Calculated properties

Compound	Symmetry	System	Functional	Remark	Static dielectric constant	measured
lanthanum aluminium oxide (LaAlO3)	I4/mcm	-	PBE	-	29.7	LaAlO3 (pseudocubic, R-3c): static permittivity 24
3C-aluminium nitride	-	-	PBE+D3	-	8.5	AlN (F-43m): static permittivity 8.07 (film, from the ellipsometric dielectric function)
In2GeSiO7	Cm	-	r²SCAN	-	10.0	-
3C-carborundum	F-43m	biaxially strained by +2% in the (111) plane, cell otherwise fixed	PBEsol	-	10.6	unstrained SiC (3C, F-43m): static permittivity 9.5
HfPtSi	F-43m	-1% isotropic strain within the (110) plane	PBE	-	19.2	-
GaAl2N3	Cmc21	same cell size and shape as InAl2N3	PBE	-	10.9	-
w-boron nitride	P63mc	biaxially strained by +1.5% in the (0001) plane, cell otherwise fixed	PBEsol	-	6.9	unstrained BN (hexagonal, P63/mmc): static permittivity 4.08 (ceramic, 298 K, at 1 MHz)
ScIn3O6	Cm	-	PBEsol	-	18.2	-
α-PbF2	Pnma	-	r²SCAN	-	39.9	PbF2 (phase not stated): static permittivity 26.3 (298 K)
PbCl2-type barium dichloride	-	-	PBEsol	-	10.4	static permittivity 11.4 (298 K, at 60 MHz)
wurtzite aluminium antimonide	P63mc	+1% isotropic strain within the (11-20) plane	PBEsol	doubtful	13.2	unstrained AlSb (zincblende, F-43m): static permittivity 11
ordered Ga0.5Sc0.5N	P3m1	-	PBEsol	-	12.9	-
rhombohedral barium metatitanate	R3m	-	PBE	doubtful	31.5	static permittivity 500 (trigonal, 173 to 203 K, approximate, below 1e8 Hz)
ordered Ga0.75Al0.25N	P3m1	-	PBE	-	10.2	-
wurtzite magnesium telluride	P63mc	-	PBEsol	-	7.9	static permittivity 6.1 (β, wurtzite)
CaMg2Sb2	P-3m1	+1.5% isotropic strain within the (0001) plane	PBEsol	doubtful	17.4	-
strontium gallium tantalate (Sr2GaTaO6)	I4/m	-0.5% isotropic strain within the (001) plane	PBE	-	29.5	unstrained Sr2GaTaO6 (complex perovskite): static permittivity 27 (at microwave frequency)
K2Sb2Al2O7	P-3m1	sheared by +3.6% between the [1-100] and [0001] axes	r2SCAN+D3(BJ)-ATM	-	7.0	-
GaAl2BN4	Pmm2	-	PBEsol	-	12.1	-
Al2PAs	R3m	-1.5% uniaxial strain along [0001]	PBEsol	-	11.0	-
rock-salt barium monosulfide	-	+1.5% isotropic strain within the (001) plane	PBEsol	-	15.5	unstrained BaS (Fm-3m): static permittivity 11.3